DFT results

[r2SCAN] tetragonal BeSrAsF (P4/nmm, No. 129): calculated minimum direct energy gap = 1.57 eV
[r2SCAN] perovskite CrTlO3: calculated minimum direct energy gap = 0.35 eV
[r2SCAN+D4] monoclinic SbI3Cl6 (C2, No. 5): calculated minimum direct energy gap = 1.41 eV
[HSE06] monoclinic magnesium alanate (P2, No. 3): calculated minimum direct energy gap = 4.82 eV
[HSE06] tetragonal ordered Sr0.5Ca0.5Se (I41/amd, No. 141): calculated minimum direct energy gap = 3.05 eV, mass density = 4.15 g/cm³, decomposition energy (negative if stable) = 16 meV per atom
[HSE06] monoclinic BiPdCs2As (P21/m, No. 11): calculated minimum direct energy gap = 1.55 eV
[HSE06] tetragonal ordered In0.5Al0.5S (I4/mcm, No. 140): calculated minimum direct energy gap = 0.39 eV
[r2SCAN] rocksalt thallium bromide (Fm-3m, No. 225): calculated minimum direct energy gap = 2.51 eV; vs measured: TlBr (Pm-3m): smallest direct gap = 3.02 eV
[r2SCAN+rVV10] cubic KRbSe (F-43m, No. 216): calculated minimum direct energy gap = 2.53 eV
[HSE06] trigonal CeLi2I6 (P-31m, No. 162): calculated minimum direct energy gap = 1.89 eV
[HSE06] hexagonal LuTlSe2 (P63/mmc, No. 194): calculated minimum direct energy gap = 2.74 eV
[HSE06] NaAsSe2 (Cc): calculated minimum direct energy gap = 1.78 eV; vs measured: NaAsSe2 (Pc): band gap = 1.75 eV (powder, optical absorption edge)
[HSE06] orthorhombic BiPbCs (Imm2, No. 44): calculated minimum direct energy gap = 0.89 eV
[r2SCAN+U] trigonal TaMnBr6 (P-31m, No. 162): calculated minimum direct energy gap = 0.47 eV
[r2SCANh] tetragonal Rb4TeO5 (I4, No. 79): calculated minimum direct energy gap = 3.18 eV, calculated fundamental gap including spin–orbit effects = 3.18 eV, mass density = 4.50 g/cm³, decomposition energy (negative if stable) = 16 meV per atom
[HSE06] monoclinic Sc2BiSe3Br3 (P21/m, No. 11): calculated minimum direct energy gap = 2.77 eV
[HSE06] orthorhombic TaI3Br2 (Pmmn, No. 59): calculated minimum direct energy gap = 2.86 eV
[r2SCAN] cubic IrMgBa2O6 (Fm-3m, No. 225): calculated minimum direct energy gap = 0.62 eV
[HSE06] rhombohedral Ca2Ge3O8 (R-3m, No. 166): calculated minimum direct energy gap = 4.99 eV, mass density = 4.67 g/cm³, decomposition energy (negative if stable) = 64 meV per atom
[HSE06] monoclinic TaAuCl7 (C2, No. 5): calculated minimum direct energy gap = 2.35 eV
[r2SCAN+U] orthorhombic NiSm2RbO5 (Pnma, No. 62) (remark: 4f levels left out): calculated minimum direct energy gap = 0.72 eV
[r2SCAN] monoclinic LuLiS2 (C2, No. 5): calculated minimum direct energy gap = 2.58 eV
[r2SCAN] rhombohedral TiCr3Cs2O12 (R32, No. 155): calculated minimum direct energy gap = 2.61 eV
[HSE06] Cs4Pb9 (R32): calculated minimum direct energy gap = 1.31 eV